Task: estimate the r²SCAN, with HSE06's ε∞ result for LaGdO3 (Pna21).
Answer: static k value 40
Measurements on LaGdO3 (B-type monoclinic, C2/m) find a static permittivity of 21.5 (ceramic, 300 K, capacitance measurement).

Q: What does r²SCAN give for AlO(OH) (aluminium oxide hydroxide) (Cmc21)?
A: The static k value is 7.

Task: estimate the r²SCANh result for MgInGaSnN4 (Pc).
Answer: static k value 10

Task: estimate the HSEsol result for SiB4Se4 (I-4).
Answer: static k value 9

Task: estimate the r²SCAN+rVV10 result for CaSn3Te4 (R3m).
Answer: static k value 462

Task: estimate the r²SCAN result for Ba3SiO (P63/m).
Answer: static k value 36

Q: What does r²SCAN, with HSE06's ε∞ give for Gd3ScO6 (P21/c)?
A: The static k value is 44.

Task: estimate the r²SCAN result for ScAsO4 (scandium orthoarsenate) (Cmcm).
Answer: static k value 12

Task: estimate the r²SCAN+U, with HSE06's ε∞ result for γ-copper divanadate.
Answer: static k value 11

Task: estimate the r²SCAN+rVV10 result for V7SbO20 (P1).
Answer: static k value 47

Task: estimate the r²SCAN+U, with PBEsol+U's ε∞ result for Ba2CuO3 (Immm).
Answer: static k value 19

Q: What does r²SCANh give for Zn10Si9P16Te4 (I-4)?
A: The static k value is 11.

Q: What does r²SCAN give for RbBaTiTaO6 (R3m)?
A: The static k value is 44.

Q: What does HSE06 give for CuGeAsS (R3m)?
A: The static k value is 13.

Q: What does r²SCAN give for ordered Ge0.75Si0.25S2 (P-4)?
A: The static k value is 8.

Q: What does r²SCAN+U, with HSE06's ε∞ give for VWO5 (P-1)?
A: The static k value is 19.

Q: What does r²SCAN+U give for W7O18(PO4)2 (P321)?
A: The static k value is 26.

Task: estimate the r²SCAN result for tetragonal rutile tin(IV) oxide.
Answer: static k value 11
When SnO2 (P42/mnm) is measured, the static permittivity is 13 (cassiterite, natural mineral, dielectric-liquid separation method).

Task: estimate the r²SCANh result for ordered Sr0.5Ca0.5TaNbO6 (P2/c).
Answer: static k value 16

Q: What does HSE06 give for BaMg2Ga2N4 (Cm)?
A: The static k value is 16.

Task: estimate the HSE06 result for γ-tellurium(IV) oxide (P212121).
Answer: static k value 14
Experiment gives TeO2 (P41212) a static permittivity of 23.4 (single crystal, 298 K).

Q: What does r²SCAN give for InRhO3 (R-3)?
A: The static k value is 12.

Task: estimate the r²SCANh result for IrTaO4 (I41md).
Answer: static k value 22

Q: What does r²SCANh give for ZnAlON (P41212)?
A: The static k value is 22.